Relaxed structures from a DFT study of Ge on Te's site in CdTe (F-43m)

They can include metastable forms and reference structures, such as a clean host or a free molecule. Learned potentials proposed many of the starting structures, and made any amorphous part.

A periodic cell (Cd64GeTe63, charge +1, atomic moments summing to 0.5 μB), relaxed in r2SCAN+rVV10:
128
Lattice="-13.0339 0 13.0339 0 13.0339 13.0339 -13.0339 13.0339 0" pbc="T T T"
Cd -0.586 2.686 2.631
Cd -3.352 6.458 3.247
Cd -13.026 9.82 3.232
Cd -6.515 9.773 3.26
Te -11.361 11.474 4.814
Te -14.846 14.531 4.846
Te -4.985 4.878 4.875
Te -8.161 8.148 4.872
Cd -3.339 3.247 6.441
Cd -13.071 13.011 6.449
Cd -13.022 6.533 6.509
Cd -6.556 6.539 6.541
Cd -9.778 9.804 6.483
Cd -6.333 12.929 6.615
Cd -0.305 6.903 6.904
Te -11.401 14.628 8.047
Te -8.163 4.87 8.148
Te -4.837 8.121 8.124
Te -11.382 8.151 8.137
Te -14.691 11.38 8.087
Te -8.11 11.37 8.135
Te -17.947 14.648 8.129
Te -14.639 17.82 8.095
Cd -6.675 16.276 9.621
Cd -13.072 9.754 9.732
Cd -16.3 13.011 9.733
Cd -9.794 12.997 9.719
Cd -16.221 19.526 9.737
Cd -13.044 3.255 9.787
Cd -6.52 3.257 9.774
Cd -9.776 6.502 9.786
Cd -6.476 9.744 9.763
Cd -3.201 13.026 9.835
Cd -12.957 16.239 9.757
Cd -9.787 19.509 9.752
Te -14.633 14.624 11.343
Te -17.842 17.891 11.349
Te -11.379 4.832 11.448
Te -14.697 8.112 11.355
Te -8.112 8.12 11.388
Te -17.923 11.379 11.362
Te -11.412 11.359 11.354
Te -4.882 11.398 11.402
Te -21.17 14.629 11.4
Te -8.185 14.635 11.352
Te -11.416 17.914 11.397
Te -14.642 21.198 11.399
Cd -3.486 16.315 12.844
Cd -19.376 19.617 12.946
Cd -13.075 6.48 12.987
Cd -16.306 9.748 12.997
Cd -9.793 9.727 12.992
Cd -3.194 9.839 13.032
Cd -19.505 13.022 13.02
Cd -13.019 13 12.992
Cd -6.563 13.009 13
Cd -22.66 16.333 13.049
Cd -16.218 16.269 12.995
Cd -9.787 16.262 13.005
Cd -13.027 19.564 13.036
Cd -6.601 19.589 13.011
Cd -13.006 0.572 13.563
Te -14.866 4.885 14.498
Te -17.95 8.139 14.634
Te -11.405 8.057 14.621
Te -21.16 11.401 14.632
Te -14.639 11.352 14.614
Te -8.185 11.362 14.629
Te -17.831 14.623 14.619
Te -11.417 14.64 14.635
Te -4.933 14.635 14.621
Te -20.93 17.921 14.585
Te -14.646 17.918 14.649
Te -8.179 17.91 14.634
Te -17.861 21.234 14.671
Te -11.405 21.198 14.657
Te -14.633 24.539 14.675
Ge -24.017 15.097 15.125
Cd -22.83 19.308 16.11
Cd -12.968 9.765 16.231
Cd -6.567 16.251 16.245
Cd -6.668 9.637 16.267
Cd -3.468 12.866 16.294
Cd -16.223 12.998 16.269
Cd -9.791 13.008 16.26
Cd -22.626 13.089 16.317
Cd -19.39 16.27 16.282
Cd -13.02 16.284 16.274
Cd -9.787 19.543 16.277
Cd -16.245 19.569 16.282
Te -24.387 17.056 17.056
Te -14.638 8.096 17.819
Te -17.84 11.349 17.897
Te -11.425 11.401 17.909
Te -8.182 14.642 17.904
Te -14.647 14.657 17.91
Te -17.86 17.949 17.935
Te -11.412 17.921 17.913
Te -21.357 21.011 17.862
Te -14.632 21.214 17.909
Te -18.112 24.318 17.939
Te -20.909 14.583 17.953
Cd -22.826 16.121 19.3
Cd -16.22 9.734 19.528
Cd -9.79 9.756 19.498
Cd -9.792 16.282 19.536
Cd -19.601 19.521 19.508
Cd -16.341 22.784 19.513
Cd -13.033 13.043 19.559
Cd -6.594 13.024 19.578
Cd -16.251 16.291 19.555
Te -21.359 17.878 21
Te -17.987 21.161 21.138
Te -14.642 11.4 21.196
Te -17.852 14.682 21.236
Te -11.411 14.665 21.191
Te -14.642 17.936 21.186
Te -21.268 24.426 21.202
Te -24.445 21.336 21.329
Cd -16.349 19.534 22.765
Cd -19.587 22.799 22.785
Cd -22.894 26.037 22.868
Cd -26.045 23.043 23.04
Te -18.124 17.961 24.294
Te -21.268 21.221 24.416
Te -14.647 14.7 24.515
Te -24.57 24.765 24.755
Cd -22.892 22.885 26.034

A periodic cell (Cd64GeTe63, charge +3, atomic moments summing to 0.5 μB), relaxed in r2SCAN+rVV10:
128
Lattice="-13.0339 0 13.0339 0 13.0339 13.0339 -13.0339 13.0339 0" pbc="T T T"
Cd -3.3 6.529 3.234
Cd -6.506 9.732 3.234
Cd -6.534 3.283 3.268
Cd -9.751 6.494 3.266
Cd -0.372 3.639 3.569
Cd -9.411 12.637 3.584
Te -4.88 4.894 4.882
Te -8.142 8.15 4.879
Te -11.457 11.39 4.911
Te -14.66 14.633 4.906
Cd -6.503 0.031 6.509
Cd -9.76 3.273 6.494
Cd -3.292 3.258 6.527
Cd -13.016 6.525 6.502
Cd -6.508 6.526 6.511
Cd -9.786 9.729 6.521
Cd -16.268 9.802 6.51
Cd -0.096 6.648 6.585
Cd -6.421 12.957 6.567
Cd -13.008 13.064 6.589
Cd -9.761 16.317 6.663
Te -8.14 4.894 8.134
Te -4.88 8.155 8.129
Te -14.651 11.422 8.15
Te -8.17 11.419 8.111
Te -14.647 17.911 8.123
Te -11.411 8.141 8.162
Te -17.923 14.672 8.168
Te -11.391 14.677 8.192
Cd -9.761 0.062 9.741
Cd -12.988 3.277 9.728
Cd -3.238 6.536 9.746
Cd -6.505 9.802 9.734
Cd -6.536 3.27 9.765
Cd -16.272 6.548 9.777
Cd -9.77 6.5 9.752
Cd -19.53 9.804 9.779
Cd -13.017 9.801 9.773
Cd -9.74 13.039 9.805
Cd -16.272 13.054 9.776
Cd -13.025 16.329 9.804
Te -11.407 4.894 11.434
Te -14.656 8.186 11.396
Te -8.179 8.19 11.363
Te -17.895 11.422 11.399
Te -11.397 11.428 11.396
Te -4.873 11.412 11.378
Te -14.642 14.677 11.395
Te -8.129 14.685 11.401
Te -17.888 17.903 11.376
Te -11.382 17.936 11.405
Te -14.656 21.201 11.384
Te -21.185 14.677 11.451
Cd -0.384 12.662 12.621
Cd -6.348 6.706 12.825
Cd -9.649 3.41 12.984
Cd -13.012 6.594 13.004
Cd -16.275 9.804 13.04
Cd -9.755 9.841 13.026
Cd -3.276 9.763 13.022
Cd -6.509 13.032 12.994
Cd -19.484 13.064 13.014
Cd -13.011 13.062 13.029
Cd -16.233 16.317 13.025
Cd -9.764 16.301 13.036
Cd -3.329 16.275 13.021
Cd -13.04 19.555 12.996
Cd -9.798 22.74 13.026
Te -14.691 4.937 14.569
Te -17.917 8.151 14.623
Te -11.414 8.22 14.636
Te -21.136 11.376 14.575
Te -14.642 11.43 14.65
Te -17.85 14.658 14.64
Te -8.128 11.437 14.653
Te -11.388 14.678 14.654
Te -4.927 14.679 14.653
Te -14.634 17.936 14.657
Te -8.136 17.929 14.652
Te -11.391 21.135 14.654
Te -17.916 21.193 14.698
Te -14.682 24.423 14.704
Te -21.069 18.052 14.769
Ge -22.872 16.266 15.975
Cd -9.725 6.807 16.31
Cd -13.024 9.841 16.302
Cd -6.486 9.863 16.285
Cd -16.232 13.042 16.305
Cd -9.757 13.067 16.277
Cd -3.303 13.081 16.256
Cd -19.292 16.342 16.296
Cd -13 16.307 16.278
Cd -16.227 19.57 16.279
Cd -13.004 22.748 16.253
Te -14.673 8.166 17.863
Te -17.917 11.404 17.865
Te -11.381 11.441 17.914
Te -14.631 14.687 17.914
Te -8.136 14.673 17.919
Te -21.152 14.771 17.883
Te -11.395 17.931 17.92
Te -24.333 17.982 17.898
Te -14.643 21.205 17.926
Te -17.885 24.481 17.931
Te -17.84 17.994 17.974
Te -21.102 21.288 17.984
Cd -16.297 9.784 19.531
Cd -13.03 13.041 19.538
Cd -9.758 9.871 19.57
Cd -16.214 16.312 19.558
Cd -19.503 19.606 19.579
Te -17.929 14.717 21.139
Te -14.66 11.409 21.154
Te -11.393 14.678 21.152
Te -21.133 17.973 21.189
Te -14.634 17.958 21.197
Te -24.383 21.186 21.15
Te -17.883 21.228 21.195
Te -21.148 24.488 21.205
Cd -16.325 13.043 22.737
Cd -13.024 9.757 22.75
Cd -19.541 16.31 22.825
Cd -22.795 19.561 22.83
Te -14.699 14.725 24.372
Te -17.909 17.95 24.42
Te -21.157 21.197 24.423
Te -24.378 24.414 24.384
Cd -19.558 19.547 26.054

A periodic cell (Cd27GeTe26, charge +2), relaxed in r2SCAN+rVV10:
54
Lattice="9.7754 0 -9.7754 0 9.7754 -9.7754 9.7754 9.7754 0" pbc="T T T"
Cd 16.355 16.338 -19.529
Ge 11.817 10.962 -18.301
Te 14.707 14.626 -17.894
Te 17.981 18.012 -17.934
Cd 9.8 6.594 -16.291
Cd 13.121 9.939 -16.263
Cd 13.071 16.302 -16.314
Te 11.436 8.234 -14.684
Te 17.969 14.688 -14.672
Te 14.706 17.877 -14.667
Te 8.073 11.358 -14.569
Te 14.748 11.412 -14.579
Te 11.5 14.645 -14.604
Cd 13.047 6.568 -13.054
Cd 13.022 19.462 -13.065
Cd 6.554 6.5 -13.02
Cd 9.821 9.8 -12.973
Cd 9.798 16.261 -12.992
Cd 13.086 12.994 -12.939
Cd 6.457 13.051 -12.937
Te 17.884 11.407 -11.457
Te 11.429 4.839 -11.399
Te 8.192 8.108 -11.405
Te 14.657 8.123 -11.36
Te 8.149 14.631 -11.356
Te 14.679 14.685 -11.375
Te 11.41 17.899 -11.361
Te 4.869 11.257 -11.347
Te 11.414 11.409 -11.342
Cd 9.801 0.167 -9.84
Cd 9.845 6.523 -9.777
Cd 16.249 12.985 -9.79
Cd 3.37 13.074 -9.821
Cd 3.27 6.513 -9.729
Cd 6.592 9.698 -9.72
Cd 13.04 9.775 -9.739
Cd 9.785 13.038 -9.707
Te 8.129 4.872 -8.203
Te 4.888 8.137 -8.097
Te 11.418 8.124 -8.12
Te 8.163 11.366 -8.113
Te 14.636 11.41 -8.119
Te 11.402 14.673 -8.106
Cd 3.231 3.265 -6.48
Cd 6.533 6.489 -6.487
Cd 9.795 9.764 -6.489
Cd 16.263 9.782 -6.541
Cd 6.583 13.027 -6.483
Cd 9.402 3.637 -6.095
Te 4.876 4.865 -4.853
Te 8.183 8.081 -4.872
Te 11.418 11.362 -4.862
Cd 9.789 13.031 -3.285
Cd 6.545 9.681 -3.249

A periodic cell (Cd64GeTe63, charge +1, atomic moments summing to 0.6 μB), relaxed in r2SCAN+rVV10:
128
Lattice="-13.0339 0 13.0339 0 13.0339 13.0339 -13.0339 13.0339 0" pbc="T T T"
Cd -9.784 9.787 0.005
Cd -13.028 9.826 3.247
Cd -6.521 9.771 3.268
Cd -0.327 3.578 3.586
Te -11.367 11.455 4.849
Te -4.883 4.873 4.88
Te -8.15 8.134 4.889
Te -14.685 14.589 4.907
Cd -6.521 6.509 6.516
Cd -3.251 9.746 6.506
Cd -16.291 9.781 6.509
Cd -9.776 9.789 6.499
Cd -6.482 12.997 6.543
Cd -16.322 16.284 6.543
Cd -12.984 13.005 6.553
Cd -9.738 16.248 6.58
Te -8.152 4.867 8.147
Te -11.407 8.15 8.136
Te -4.886 8.127 8.142
Te -14.668 11.403 8.146
Te -14.656 17.907 8.137
Te -8.146 11.389 8.151
Te -17.954 14.646 8.177
Te -11.409 14.662 8.179
Cd -3.291 12.998 9.733
Cd -9.774 6.519 9.759
Cd -19.558 9.779 9.778
Cd -13.031 9.779 9.772
Cd -6.515 9.756 9.769
Cd -0.011 9.774 9.774
Cd -16.289 13.035 9.787
Cd -9.763 13.02 9.79
Cd -19.59 16.284 9.81
Cd -13.041 16.305 9.802
Cd -6.52 16.291 9.773
Cd -16.294 19.544 9.774
Cd -9.778 19.557 9.791
Te -11.423 4.867 11.395
Te -14.674 8.147 11.396
Te -8.153 8.129 11.406
Te -17.926 11.401 11.404
Te -11.41 11.4 11.407
Te -4.897 11.389 11.4
Te -14.668 14.66 11.414
Te -8.152 14.668 11.404
Te -17.923 17.901 11.406
Te -11.406 17.929 11.416
Te -14.665 21.17 11.402
Te -21.233 14.616 11.456
Cd -13.022 0.169 13.004
Cd -6.502 6.522 13.023
Cd -13.005 6.561 12.998
Cd -16.292 9.782 13.037
Cd -9.77 9.783 13.023
Cd -3.24 9.792 13.027
Cd -13.035 13.037 13.039
Cd -6.537 13.021 13.015
Cd -16.287 16.295 13.045
Cd -9.784 16.296 13.039
Cd -3.323 16.25 12.987
Cd -13.033 19.562 13.044
Cd -6.536 19.558 13.034
Cd -9.806 3.291 13.057
Cd -19.53 13.012 13.062
Ge -24.154 14.339 14.382
Te -14.673 4.876 14.578
Te -14.621 24.496 14.616
Te -17.931 8.147 14.652
Te -11.41 8.151 14.662
Te -21.2 11.416 14.684
Te -14.664 11.401 14.664
Te -8.153 11.4 14.662
Te -17.92 14.662 14.669
Te -11.411 14.662 14.663
Te -4.924 14.665 14.658
Te -21.176 17.901 14.675
Te -14.663 17.926 14.664
Te -8.159 17.927 14.662
Te -17.913 21.187 14.66
Te -11.411 21.196 14.668
Cd -3.296 13.01 16.231
Cd -16.304 6.514 16.269
Cd -9.744 6.564 16.255
Cd -13.041 9.783 16.297
Cd -6.516 9.783 16.284
Cd -16.288 13.033 16.295
Cd -9.784 13.038 16.288
Cd -22.79 13.187 16.287
Cd -19.525 16.292 16.317
Cd -13.037 16.297 16.289
Cd -6.545 16.304 16.295
Cd -16.277 19.568 16.29
Cd -9.788 19.56 16.288
Te -14.649 8.108 17.905
Te -17.908 11.384 17.919
Te -11.407 11.402 17.919
Te -14.663 14.662 17.916
Te -8.158 14.661 17.92
Te -24.354 17.913 17.929
Te -17.91 17.941 17.921
Te -11.411 17.924 17.914
Te -21.173 21.183 17.925
Te -14.652 21.213 17.904
Te -17.919 24.441 17.917
Te -21.124 14.667 17.974
Cd -9.78 9.782 19.544
Cd -13.039 13.034 19.541
Cd -6.528 13.037 19.539
Cd -16.29 16.295 19.539
Cd -9.789 16.296 19.54
Cd -13.035 19.57 19.527
Cd -26.048 19.551 19.559
Cd -19.545 19.558 19.553
Te -14.663 11.386 21.162
Te -17.921 14.669 21.172
Te -11.413 14.662 21.174
Te -21.176 17.938 21.189
Te -14.671 17.943 21.157
Te -24.429 21.182 21.186
Te -17.926 21.194 21.176
Te -21.18 24.438 21.177
Cd -9.801 13.015 22.781
Cd -13.065 16.298 22.77
Cd -16.301 19.561 22.796
Te -14.72 14.669 24.371
Te -17.936 17.941 24.429
Te -21.189 21.194 24.444
Te -24.46 24.453 24.453

A periodic cell (Cd27GeTe26, charge +1, atomic moments summing to 0.5 μB), relaxed in r2SCAN+rVV10:
54
Lattice="9.7754 0 -9.7754 0 9.7754 -9.7754 9.7754 9.7754 0" pbc="T T T"
Cd 12.971 13.046 -19.468
Ge 11.408 11.281 -17.972
Te 17.94 17.951 -17.965
Te 14.664 14.651 -17.912
Cd 9.792 6.579 -16.309
Cd 12.986 10 -16.316
Cd 16.319 13.063 -16.272
Te 11.438 8.19 -14.689
Te 8.171 11.376 -14.709
Te 11.428 14.632 -14.676
Te 17.938 14.709 -14.675
Te 14.653 17.931 -14.657
Te 14.709 11.414 -14.634
Cd 19.538 13.061 -13.053
Cd 6.513 6.532 -13.036
Cd 9.791 9.775 -13.029
Cd 13.06 13.037 -13.015
Te 17.89 11.411 -11.454
Te 11.401 4.875 -11.399
Te 14.657 8.132 -11.405
Te 8.127 8.165 -11.409
Te 4.834 11.398 -11.367
Te 11.411 11.402 -11.408
Te 8.151 14.63 -11.407
Te 14.648 14.697 -11.397
Te 11.361 17.94 -11.395
Cd 9.806 0.178 -9.759
Cd 9.767 6.544 -9.797
Cd 3.252 6.578 -9.77
Cd 6.508 9.793 -9.751
Cd 13.028 9.782 -9.774
Cd 9.799 13.034 -9.758
Cd 16.269 13.034 -9.811
Te 8.158 4.855 -8.181
Te 11.402 8.135 -8.152
Te 14.66 11.401 -8.16
Te 11.405 14.683 -8.153
Te 4.853 8.196 -8.113
Te 8.144 11.413 -8.142
Cd 9.823 3.277 -6.548
Cd 6.508 6.532 -6.529
Cd 13.039 6.533 -6.518
Cd 9.785 9.792 -6.533
Cd 16.278 9.758 -6.549
Cd 13.014 13.033 -6.542
Te 4.882 4.866 -4.908
Te 8.159 8.124 -4.912
Te 11.392 11.409 -4.893
Cd 6.511 3.277 -3.266
Cd 3.27 6.537 -3.281
Cd 9.765 6.516 -3.262
Cd 6.527 9.743 -3.267
Cd 12.997 9.777 -3.256
Cd 6.535 6.533 -0.024

A periodic cell (Cd64GeTe63, charge +1, atomic moments summing to 0.6 μB), relaxed in r2SCAN+rVV10:
128
Lattice="-13.0339 0 13.0339 0 13.0339 13.0339 -13.0339 13.0339 0" pbc="T T T"
Cd -6.526 6.52 0.004
Cd -13.027 9.82 3.238
Cd -6.493 9.754 3.278
Cd -0.317 3.6 3.617
Te -11.357 11.446 4.829
Te -4.872 4.87 4.881
Te -8.142 8.13 4.888
Te -14.668 14.583 4.905
Cd -6.515 6.505 6.516
Cd -16.278 9.776 6.508
Cd -9.777 9.784 6.488
Cd -3.249 9.753 6.518
Cd -12.957 12.997 6.54
Cd -6.51 13.003 6.513
Cd -16.304 16.28 6.538
Cd -9.729 16.24 6.577
Cd -13.023 19.585 6.564
Te -8.143 4.861 8.145
Te -11.396 8.14 8.132
Te -4.884 8.125 8.143
Te -14.644 11.395 8.133
Te -8.151 11.387 8.14
Te -14.657 17.909 8.148
Te -17.933 14.639 8.167
Te -11.401 14.658 8.177
Cd -3.322 12.982 9.707
Cd -16.286 6.519 9.764
Cd -9.774 6.502 9.761
Cd -6.532 9.745 9.759
Cd -19.542 9.769 9.773
Cd -13.019 9.768 9.768
Cd -16.263 13.027 9.773
Cd -9.757 13.013 9.789
Cd -19.561 16.285 9.794
Cd -13.033 16.301 9.802
Cd -6.516 16.288 9.773
Cd -16.291 19.551 9.785
Cd -9.772 19.555 9.792
Te -11.404 4.837 11.403
Te -14.649 8.128 11.396
Te -8.157 8.117 11.407
Te -17.887 11.378 11.392
Te -11.404 11.395 11.405
Te -4.913 11.379 11.39
Te -21.179 14.589 11.427
Te -14.659 14.656 11.412
Te -8.149 14.664 11.402
Te -17.919 17.902 11.412
Te -11.4 17.926 11.417
Te -14.656 21.178 11.408
Cd -13.124 0.177 13
Cd -12.978 6.542 13.004
Cd -22.792 9.778 13.047
Cd -16.264 9.76 13.038
Cd -9.763 9.781 13.022
Cd -3.27 9.769 13.018
Cd -19.49 12.985 13.048
Cd -13.027 13.033 13.038
Cd -6.536 13.018 13.015
Cd -22.814 16.247 13.029
Cd -16.279 16.291 13.042
Cd -9.779 16.292 13.039
Cd -3.328 16.253 12.997
Cd -19.561 19.528 13.031
Cd -13.028 19.561 13.043
Ge -24.204 14.29 14.341
Te -14.657 4.864 14.58
Te -14.654 24.469 14.615
Te -17.911 8.135 14.653
Te -11.404 8.153 14.666
Te -21.153 11.394 14.679
Te -14.658 11.401 14.664
Te -8.147 11.397 14.665
Te -17.91 14.656 14.665
Te -11.403 14.657 14.664
Te -4.924 14.66 14.662
Te -21.205 17.871 14.67
Te -14.653 17.92 14.661
Te -8.157 17.925 14.662
Te -17.93 21.163 14.658
Te -11.403 21.192 14.663
Cd -3.297 13.009 16.241
Cd -22.79 13.166 16.219
Cd -16.286 6.504 16.271
Cd -9.746 6.556 16.261
Cd -13.038 9.785 16.301
Cd -6.512 9.777 16.285
Cd -16.281 13.031 16.297
Cd -9.779 13.035 16.29
Cd -19.524 16.288 16.303
Cd -13.031 16.292 16.289
Cd -6.542 16.304 16.3
Cd -16.275 19.56 16.284
Cd -9.784 19.558 16.289
Te -14.651 8.115 17.911
Te -17.9 11.388 17.925
Te -11.403 11.401 17.923
Te -21.153 14.658 17.935
Te -14.656 14.659 17.92
Te -8.151 14.656 17.923
Te -17.91 17.931 17.912
Te -11.403 17.916 17.914
Te -21.166 21.176 17.927
Te -14.648 21.204 17.896
Te -17.916 24.434 17.922
Te -24.357 17.94 17.971
Cd -9.776 9.777 19.546
Cd -13.036 13.033 19.547
Cd -6.521 13.032 19.541
Cd -16.289 16.291 19.536
Cd -9.784 16.29 19.543
Cd -13.028 19.566 19.524
Cd -19.536 19.552 19.552
Te -17.941 14.665 21.149
Te -14.664 17.937 21.15
Te -14.652 11.384 21.174
Te -11.405 14.654 21.179
Te -21.17 17.935 21.189
Te -24.426 21.211 21.22
Te -17.91 21.183 21.174
Te -21.172 24.426 21.178
Cd -9.789 13.006 22.778
Cd -13.054 16.299 22.768
Cd -26.056 22.85 22.855
Te -14.758 14.679 24.335
Te -17.932 17.94 24.428
Te -21.177 21.189 24.443
Te -24.438 24.494 24.506

A periodic cell (Cd27GeTe26, charge +4), relaxed in HSE06 with forces of up to 0.10 eV/Å left:
54
Lattice="9.7754 0 -9.7754 0 9.7754 -9.7754 9.7754 9.7754 0" pbc="T T T"
Te 17.893 17.889 -17.896
Te 14.655 14.637 -17.812
Ge 12.878 12.958 -16.467
Te 14.577 11.577 -14.754
Te 11.331 8.092 -14.66
Te 11.507 14.625 -14.693
Te 8.13 11.306 -14.649
Te 17.96 14.706 -14.635
Te 14.711 17.951 -14.614
Cd 6.535 6.528 -13.014
Cd 9.79 9.758 -12.986
Cd 13 13.046 -12.78
Te 14.557 8.084 -11.486
Te 17.823 11.435 -11.509
Te 8.093 14.587 -11.458
Te 11.307 4.84 -11.432
Te 8.146 8.134 -11.401
Te 4.889 11.305 -11.413
Te 11.372 11.355 -11.368
Te 14.686 14.702 -11.373
Te 11.422 17.881 -11.447
Cd 9.761 6.536 -9.789
Cd 13.025 9.74 -9.786
Cd 6.557 9.754 -9.761
Cd 9.75 13.033 -9.799
Cd 16.187 12.962 -9.769
Cd 12.953 16.221 -9.752
Te 8.107 4.843 -8.252
Te 4.876 8.09 -8.226
Te 11.368 8.131 -8.19
Te 8.178 11.352 -8.184
Te 14.607 11.352 -8.169
Te 11.379 14.586 -8.167
Cd 6.433 6.401 -6.604
Cd 16.231 9.803 -6.559
Cd 9.808 16.23 -6.588
Cd 13.045 6.772 -6.507
Cd 9.768 9.74 -6.537
Cd 6.786 13.046 -6.544
Cd 13.01 12.993 -6.54
Cd 9.306 3.623 -6.145
Cd 3.632 9.313 -6.141
Te 8.064 8.082 -5.01
Te 4.855 4.812 -4.916
Te 11.379 11.351 -4.948
Cd 9.792 12.967 -3.361
Cd 6.454 3.169 -3.31
Cd 3.178 6.402 -3.329
Cd 12.988 9.803 -3.322
Cd 9.585 6.653 -3.166
Cd 6.567 9.614 -3.219
Cd 3.638 3.628 -0.447
Cd 9.391 9.451 -0.389
Cd 6.628 6.661 -0.186

A periodic cell (Cd27GeTe26, charge +3, net moment 1 μB), relaxed in HSE06:
54
Lattice="9.7754 0 -9.7754 0 9.7754 -9.7754 9.7754 9.7754 0" pbc="T T T"
Te 17.872 17.858 -17.907
Te 14.744 14.739 -17.814
Ge 12.923 13.009 -16.562
Te 8.124 11.352 -14.663
Te 14.609 11.491 -14.744
Te 11.475 14.675 -14.69
Te 11.331 8.079 -14.647
Te 17.958 14.693 -14.612
Te 14.704 17.994 -14.602
Cd 6.527 6.548 -13.02
Cd 9.786 9.793 -13.01
Cd 13.019 13.045 -12.891
Te 14.579 8.114 -11.479
Te 17.823 11.409 -11.501
Te 8.112 14.592 -11.466
Te 11.406 17.856 -11.46
Te 11.343 4.84 -11.378
Te 8.14 8.17 -11.41
Te 4.84 11.374 -11.363
Te 11.391 11.385 -11.396
Te 14.678 14.687 -11.404
Cd 9.757 6.559 -9.802
Cd 6.527 9.789 -9.777
Cd 13.017 9.757 -9.791
Cd 9.751 13.025 -9.8
Cd 16.206 12.977 -9.786
Cd 12.959 16.212 -9.772
Te 8.105 4.864 -8.252
Te 4.873 8.084 -8.24
Te 11.375 8.145 -8.179
Te 8.163 11.369 -8.172
Te 14.615 11.37 -8.172
Te 11.381 14.588 -8.164
Cd 6.457 6.438 -6.589
Cd 16.252 9.808 -6.569
Cd 9.794 16.221 -6.573
Cd 13.063 6.762 -6.494
Cd 9.761 9.751 -6.529
Cd 6.734 13.047 -6.513
Cd 13.015 12.998 -6.525
Cd 9.415 3.576 -6.238
Cd 3.565 9.347 -6.211
Te 8.077 8.095 -4.984
Te 4.857 4.838 -4.918
Te 11.372 11.367 -4.924
Cd 6.435 3.199 -3.284
Cd 3.203 6.413 -3.282
Cd 9.638 6.566 -3.253
Cd 6.497 9.677 -3.3
Cd 12.982 9.824 -3.272
Cd 9.8 12.987 -3.297
Cd 9.379 9.415 -0.393
Cd 6.579 6.598 -0.195
Cd 3.436 3.469 -0.118

A periodic cell (Cd27GeTe26, charge +2), relaxed in HSE06:
54
Lattice="9.7754 0 -9.7754 0 9.7754 -9.7754 9.7754 9.7754 0" pbc="T T T"
Te 14.774 14.545 -17.886
Te 18.067 17.836 -17.877
Cd 6.675 9.76 -16.295
Cd 13.055 16.13 -16.305
Ge 10.816 11.943 -16.095
Cd 12.825 9.989 -15.872
Te 11.398 14.309 -14.801
Te 14.711 17.86 -14.778
Te 8.498 11.346 -14.74
Te 17.959 14.636 -14.638
Te 11.425 7.995 -14.511
Te 14.79 11.424 -14.522
Cd 6.747 13.049 -13.155
Cd 9.726 16.067 -13.179
Cd 16.308 16.296 -13.068
Cd 9.851 9.687 -12.9
Cd 13.088 13.013 -12.936
Te 5.026 11.33 -11.617
Te 11.437 17.758 -11.623
Te 8.046 8.205 -11.417
Te 8.238 14.564 -11.352
Te 14.591 14.774 -11.433
Te 11.358 4.827 -11.326
Te 14.763 8.059 -11.328
Te 11.528 11.298 -11.344
Te 17.965 11.484 -11.337
Cd 9.807 6.722 -9.86
Cd 9.896 12.933 -9.754
Cd 16.123 13.071 -9.848
Cd 3.245 6.599 -9.702
Cd 13.154 9.701 -9.69
Cd 6.454 9.806 -9.694
Cd 6.619 16.231 -9.711
Te 7.63 5.45 -8.509
Te 8.21 11.332 -8.151
Te 11.477 8.071 -8.1
Te 4.567 8.467 -8.057
Te 14.771 11.363 -8.102
Te 11.485 14.601 -8.149
Cd 9.371 3.584 -7.813
Cd 3.34 3.237 -6.513
Cd 0.128 6.399 -6.47
Cd 9.807 9.706 -6.518
Cd 6.653 12.934 -6.475
Cd 6.198 6.833 -6.417
Te 4.944 4.849 -4.858
Te 8.161 8.11 -4.87
Te 11.429 11.376 -4.943
Cd 13.058 9.726 -3.4
Cd 9.841 12.997 -3.315
Cd 6.599 9.735 -3.16
Cd 3.342 6.423 -3.141
Cd 9.489 9.33 -0.455
Cd 3.738 3.533 -0.437

A periodic cell (Cd27GeTe26, charge +1, net moment 1 μB), relaxed in HSE06:
54
Lattice="9.7754 0 -9.7754 0 9.7754 -9.7754 9.7754 9.7754 0" pbc="T T T"
Te 14.895 14.67 -17.966
Te 17.972 18.066 -17.89
Ge 11.911 11.803 -17.398
Cd 9.769 6.591 -16.292
Te 11.499 13.78 -15.56
Te 11.458 8.186 -14.687
Te 7.944 11.249 -14.712
Te 14.38 17.76 -14.682
Te 14.937 11.353 -14.611
Te 17.954 14.712 -14.645
Cd 12.992 12.864 -13.262
Cd 9.719 9.747 -13.095
Cd 16.179 16.273 -13.093
Cd 9.753 3.288 -12.997
Cd 13.061 6.554 -13.014
Te 14.389 14.675 -11.584
Te 8.081 8.092 -11.491
Te 11.378 11.356 -11.5
Te 11.443 4.863 -11.378
Te 14.725 8.131 -11.393
Te 4.955 11.41 -11.416
Te 8.283 14.671 -11.44
Te 17.954 11.455 -11.29
Te 11.434 18.365 -10.965
Cd 16.025 13.058 -9.97
Cd 9.714 6.49 -9.851
Cd 12.991 9.746 -9.827
Cd 6.574 9.768 -9.788
Cd 9.892 13.029 -9.776
Cd 3.419 13.115 -9.792
Cd 6.695 16.371 -9.804
Cd 3.241 6.57 -9.738
Cd 9.864 0.684 -9.182
Te 7.935 4.873 -8.338
Te 11.361 8.072 -8.214
Te 8.242 11.37 -8.191
Te 14.582 11.371 -8.187
Te 4.97 8.133 -8.129
Te 11.408 14.695 -8.119
Cd 9.205 2.77 -7.067
Cd 12.977 6.323 -6.732
Cd 6.558 6.481 -6.461
Cd 16.035 9.602 -6.516
Cd 9.871 9.788 -6.529
Cd 6.682 13.017 -6.527
Cd 13.031 13.034 -6.526
Cd 3.479 9.78 -6.42
Te 4.87 4.891 -4.883
Te 8.279 8.099 -4.881
Te 11.396 11.435 -4.863
Cd 6.558 3.328 -3.299
Cd 3.229 0.049 -3.224
Cd 6.693 9.717 -3.165
Cd 9.585 7.147 -2.635
